Within DFT (r2SCAN), MnB2 in No. 191 (uniaxially strained by +2.4% along [0001]) is found to have a cell volume per atom of 8.0 Å³/atom. In experiments on unstrained MnB2 (P6/mmm), the volume is 7.92 Å³/atom (diffraction).

Ga3Al2N2P3 in Cm was studied in DFT (r2SCAN), where its cell volume per atom equals 16.1 Å³/atom.

Ag2ClI in No. 156 was studied in PET-OMAD-S (machine-learned potential), where its cell volume per atom equals 29.5 Å³/atom.

YCo in Cmcm (-1% uniaxial strain along [100]) was studied in DFT (r2SCAN), where its DOS within ~0.2 eV of E_F equals 0.942 states/eV per atom, its average Fermi velocity equals 1.843 10⁵ m/s, its E(ε) − E(0) equals 0.219 meV atom⁻¹ and its uniaxial stress σ (positive in tension) equals -0.568 GPa.